formula & space group & case & theory & V/N [Å³/atom] & lab value \\
\hline
ordered In$_{0.5}$Ga$_{0.5}$Sb$_2$ & Pm & - & r2SCAN+rVV10 & 31.4 & - \\
antifluorite K$_2$O & - & - & r2SCAN meta-GGA & 21.5 & volume 22.22 Å³/atom (diffraction) \\
Cr$_2$Sn$_2$S$_5$ & Pc & - & r2SCAN+rVV10 & 20.2 & - \\
La$_2$Sn$_2$O$_5$ & R-3m & - & r2SCAN+rVV10 & 18.4 & - \\
In$_4$SnTe$_3$ & I4/mcm & - & r2SCAN+rVV10 & 29.8 & - \\
Sr2VO4F & Pbca & - & r2SCAN meta-GGA & 16.0 & - \\
SnGe7 & P-43m & - & r2SCAN meta-GGA & 24.3 & - \\
Sr$_2$AgF$_7$ & P-1 & - & r2SCAN+rVV10 & 14.1 & - \\
PtGaTaTe5 & P21/m & - & r2SCAN+rVV10 & 27.5 & - \\
NiTe & R-3m & - & r2SCAN+rVV10 & 21.0 & NiTe (P63/mmc): volume 18.15 Å³/atom (diffraction) \\
Hf$_4$NiB & P6$_3$/mmc & - & r2SCAN meta-GGA & 18.1 & - \\
Ni$_7$Fe$_{22}$O$_{40}$ & P2 & - & r2SCAN+U & 10.6 & - \\
Zn$_2$Sc$_2$S$_5$ & P2$_1$/c & - & r2SCAN+rVV10 & 19.6 & - \\
SrSc2IrO6 & P1 & - & r2SCAN meta-GGA & 12.1 & - \\
LaVS4 & I41/acd & - & r2SCAN+rVV10 & 25.3 & - \\
TaZn & Pmna & - & r2SCAN meta-GGA & 15.6 & - \\
alpha-NiS & P6$_3$/mmc & - & r2SCAN+rVV10 & 13.9 & volume 13.71 Å³/atom (300 K, diffraction) \\
ZrRu$_2$O$_7$ & Pnna & - & r2SCAN+rVV10 & 11.2 & - \\
YNbF$_6$ & Pm & - & r2SCAN meta-GGA & 14.8 & - \\
GdBi$_3$O$_6$ & C2/c & - & r2SCAN+rVV10 & 17.3 & - \\
Sc$_2$B$_3$N$_5$ & P2$_1$ & no spin & r2SCAN meta-GGA & 10.6 & - \\
KVSi$_2$O$_6$ & Pnma & - & r2SCAN+U+rVV10 & 14.2 & - \\
Y$_7$Ge & P2$_1$/c & - & r2SCAN meta-GGA & 31.5 & - \\
Na3Os2Sb5 & R-3m & - & r2SCAN meta-GGA & 25.3 & - \\
layered LiCrO$_2$ & - & - & r2SCAN+U & 8.7 & volume 8.76 Å³/atom (diffraction) \\
GdIn3O6 & P2/c & - & r2SCAN meta-GGA & 13.8 & - \\
ScGeNbO6 & P-1 & - & r2SCAN meta-GGA & 10.7 & - \\
Sr2ThSe4 & Pbam & - & r2SCAN meta-GGA & 31.4 & - \\
VAs & P6$_3$/mmc & - & r2SCAN meta-GGA & 16.7 & - \\
NbPTe$_3$Se & P-1 & - & r2SCAN+rVV10 & 26.9 & - \\
CaScGaO4 & P212121 & no spin & r2SCAN+U & 11.5 & - \\
Pt$_2$SnVSe$_6$ & P2$_1$/m & - & r2SCAN+rVV10 & 21.7 & - \\